We ran DFT-PBEsol on GeHf5N8 (space group F-43m, cubic) and found that its lowest q = 0 optical phonon frequency ν_opt (minus sign if imaginary) is 61.47 cm⁻¹ and its optical birefringence (extraordinary minus ordinary) is 0.000.

When Ba2TiMoO6 (space group Fm-3m) is calculated with PET-OMat-S (machine-learned potential), the lowest q = 0 optical phonon frequency ν_opt (minus sign if imaginary) is 119.5 cm⁻¹.

When wurtzite CdTe (space group P63mc) is calculated with HSE06@PBE, the calculated VBM–CBM gap is 1.5 eV. Measurements on CdTe (wurtzite, P63mc) find a band gap of 1.53 eV (nanostructure, micro-photoluminescence).

We ran RPBE on Ti2CN (space group R-3m, rhombohedral) ((0001) biaxial strain, ε = +3%) and found that its N(E) within ~0.2 eV of E_F is 0.330 states/eV per atom and its average band velocity magnitude at E_F is 5.819 10⁵ m/s.

When AgAsO2 (space group C2) (+0.5% uniaxial strain along [001]) is calculated with PET-OMat-S (machine-learned potential), the E(ε) − E(0) is 0.055 meV atom⁻¹ and the axial stress under uniaxial loading (tensile positive) is 0.209 GPa.

When PbAs2S4 (space group Pnma, orthorhombic) (-1.5% uniaxial deformation along [001]) is calculated with HSE06@PBE, the calculated VBM–CBM gap is 1.4 eV.

We ran DFT-PBE on TaNbCN (space group Pmm2) (+1% uniaxial strain along [010]) and found that its unit cell dimension a is 3.002 Å, its b lattice parameter is 5.804 Å, its c-axis length is 5.197 Å, its volumetric mass density is 11.00 g/cm3, its mean nearest-neighbour distance is 2.241 Å and its min. N–1NN distance is 2.225 Å.

We ran revTPSS on PtHfS4 (space group P2/m, monoclinic) ([001] axis strained by -4.5%, remaining dimensions unchanged) and found that its reciprocal of the direction-averaged inverse hole effective mass is 0.475 m_e.

We ran WC on LuYSi2O7 (space group C2/c, monoclinic) (remark: doubtful: it includes the strain energy of another functional's geometry) and found that its heat of formation is -3.2 eV per atom.

When YScO3 (space group P3m1, trigonal) is calculated with GW (G0W0@PBEsol), the calculated VBM–CBM gap is 5.6 eV. Experiment gives YScO3 (amorphous) a band gap of 6.0 eV (film).

When boron nitride (space group P-6m2, hexagonal) is calculated with rev-vdW-DF2, the elastic stiffness constant C33 is 36.49 GPa and the elastic stiffness constant C44 is 6.21 GPa.

When SnCa2PCl3 (space group P4/mmm, tetragonal) is calculated with DFT-r2SCAN, the average volume per atom is 27 Å3/atom.